{"formula": "wolframite-type gallium orthotantalate", "sg": "P2/c, #13", "case": "Ir substituting for Ga (Ir_Ga), 25% Ir", "xc": "HSE", "theoretical widest gap near the Fermi level [eV]": 3.120, "theoretical gap between filled and empty levels [eV]": 3.120, "experiment": "undoped GaTaO4 (P2/c): band gap 4.61 eV (powder, diffuse reflectance)"}
{"formula": "NiRu4Zr5", "sg": "P4/mmm, #123", "case": "(110)-oriented surface, 4.5 Å film", "xc": "GGA-PBEsol", "remark": "doubtful", "density of states within about 0.2 eV of the Fermi level [states/eV per atom]": 0.668}
{"formula": "413 MAX phase AlTi4N3", "case": "In substituting for Al (In_Al), 12.5% In", "xc": "r²SCAN+D3(BJ)-ATM", "theoretical gap between filled and empty levels [eV]": 0.000}
{"formula": "Pb2BeMgP4", "sg": "I-4, #82", "xc": "HSE", "bulk modulus [GPa]": 64}
{"formula": "Rh2Al5", "sg": "P63/mmc", "case": "Zn substituting for Rh (12-fold site), 1 in 8", "xc": "GGA-PBEsol", "density of states within about 0.4 eV of the Fermi level [states/eV per atom]": 0.264}
{"formula": "AuTeH", "sg": "P-1, #2", "case": "neutral missing Au atom (V_Au) (2-fold site), 36-atom cell", "xc": "SCAN+rVV10", "density of states within about 0.4 eV of the Fermi level [states/eV per atom]": 0.150}
{"formula": "TaTi3C2As2", "sg": "P3m1, #156", "case": "B substituting for C (B_C) (next to 6 Ti), 1 in 8", "xc": "GGA-PBEsol", "substitution energy [eV]": 0.9}
{"formula": "ordered In0.625Ga0.375Te0.125Se0.875", "sg": "Pm, #6", "case": "neutral antisite Ga on the Se sublattice (Ga_Se) (site 4 of 7), 32-atom cell, from the pure elements", "xc": "rVV10", "formation energy [eV]": 2.2}
{"formula": "ordered Ga0.25Al0.75P0.25Sb0.75", "sg": "R3m, #160", "xc": "r²SCAN", "volume [Å³ per atom]": 27}
{"formula": "Al2CoFe", "sg": "P4/mmm, #123", "case": "Hg substituting for Al (Hg_Al), under +2.25% of biaxial strain in the (001) plane, 25% Hg", "xc": "TM", "density of states within about 0.4 eV of the Fermi level [states/eV per atom]": 0.660, "spin polarisation near the Fermi level [%]": -32.95, "net spin moment of the cell [μB]": 4.058, "largest spin moment on one atom [μB]": 2.208}
{"formula": "ordered Hf0.5Zr1.5MoSi2", "sg": "Amm2, #38", "xc": "r²SCAN+SOC", "volume [Å³ per atom]": 17}
{"formula": "MnIr2Al3", "sg": "P4/mmm", "case": "(110) surface, 8.3 Å film", "xc": "r²SCAN", "net magnetic moment [μB per atom]": 0.6}
{"formula": "Ba3Pd2Cu2", "sg": "C2/m", "xc": "r²SCAN", "volume [Å³ per atom]": 28}
{"formula": "Ta8Ag", "sg": "I4/mmm", "case": "(110) surface, 13.6 Å film", "xc": "WC", "remark": "doubtful: it includes the strain energy of another functional's geometry", "surface energy [J/m²]": 3.1}
{"formula": "Pd2ZnIn", "sg": "Fm-3m", "case": "(110) surface, 11.1 Å film", "xc": "r²SCAN", "work function [eV]": 4.6}
{"formula": "YPtAg2", "sg": "I4/mmm", "case": "(100) surface, 6.0 Å film", "xc": "N12", "density of states within about 0.2 eV of the Fermi level [states/eV per atom]": 0.589}
{"formula": "AgAuYMg", "case": "slab cut parallel to the (110) plane, about 7 Å thick", "xc": "HSE", "density of states within about 0.2 eV of the Fermi level [states/eV per atom]": 0.512}
{"formula": "Ga5Ti3", "sg": "Pmmm, #47", "xc": "r²SCAN-L", "density of states within about 0.4 eV of the Fermi level [states/eV per atom]": 0.510}
{"formula": "rhombohedral potassium niobium oxide", "sg": "R3m, #160", "xc": "DD-RSH-CAM", "theoretical widest gap near the Fermi level [eV]": 4.499, "theoretical gap between filled and empty levels [eV]": 4.499}
{"formula": "Ga4Cu4Y3", "sg": "Immm, #71", "xc": "PET-MAD-S 1.6 (machine-learned potential)", "formation energy [eV per atom]": -0.5}
{"formula": "FeMg2BaH8", "sg": "P-3m1, #164", "xc": "MS2", "remark": "doubtful: it includes the strain energy of another functional's geometry", "formation energy [eV per atom]": -0.5}
{"formula": "molybdenum hemicarbide", "sg": "P-31m, #162", "case": "Ti substituting for Mo (Ti_Mo), 1 in 18", "xc": "r²SCAN+SOC", "remark": "doubtful: it includes the strain energy of another functional's geometry", "substitution energy [eV]": -1.6}
{"formula": "MgZn2S3", "sg": "P63mc", "case": "neutral Zn vacancy (site 2 of 2), 36-atom cell, from the pure elements", "xc": "SevenNet-0 (machine-learned potential)", "formation energy [eV]": 3.7}
{"formula": "FePtPd2Ni12", "sg": "Pmm2", "case": "neutral Pt-on-Ni antisite (site 4 of 8), 32-atom cell", "xc": "optPBE-vdW", "remark": "doubtful", "net spin moment of the cell [μB]": 22.38}